With PET-OMAD-S (machine-learned potential), we obtain for wadsleyite (dimagnesium silicate) (under uniaxial strain of +1% in the [001] direction) a V/N of 9.7 A^3/atom. In the lab, unstrained Mg2SiO4 (Imma) shows a volume of 9.63 Å³/atom (diffraction).
With DFT-r2SCAN, we obtain for Al2NP [P3m1, No. 156] (+1% isotropic strain within the (0001) plane) a V/N of 15.2 A^3/atom.
Calculations on Fe3SSe2 [P-6m2, No. 187] with DFT-PBE yield a V/N of 15.2 A^3/atom.
Calculations on Zn3S2Se [C222, No. 21] (under uniaxial strain of -1.2% in the [010] direction) with Stillinger-Weber (force field) (remark: doubtful: it relaxed to a cell whose proportions differ from the given one's by over 8%) yield a V/N of 19.4 A^3/atom.
Calculations on NbHgPb3P4 [P-43m, No. 215] (at p = 8 GPa) with DFT-PBEsol yield a V/N of 24.8 A^3/atom.
With SevenNet-0 (machine-learned potential), we obtain for IrMn3 [P63/mmc, No. 194] (under uniaxial strain of +3% in the [1-100] direction) a V/N of 11.8 A^3/atom.
With rVV10, we obtain for MgGe2WO5 [P3m1] (at 0.5 GPa) a V/N of 14.3 A^3/atom.
With PET-OMAD-S (machine-learned potential), we obtain for YIn2Cu3O6 [C2/m] a V/N of 14.1 A^3/atom.
Calculations on WMg14Ca [P-6m2, No. 187] with DFT (LDA) yield a V/N of 21.2 A^3/atom.
Calculations on B2 AgMg [Pm-3m, No. 221] with SevenNet-l3i5 (machine-learned potential) yield a V/N of 18.6 A^3/atom. When AgMg (Pm-3m) is measured, the volume is 18.00 Å³/atom (diffraction).
Calculations on LaVO3 [Pm-3m] with PET-OMat-S (machine-learned potential) yield a V/N of 12.4 A^3/atom. Experiment gives it a volume of 11.96 Å³/atom (diffraction).
Calculations on Nb2O5 (diniobium pentoxide) [Pmmn, No. 59] with PET-OMAD-S (machine-learned potential) yield a V/N of 13.9 A^3/atom. Experimentally, Nb2O5 (C2/c) has a volume of 11.91 Å³/atom (diffraction).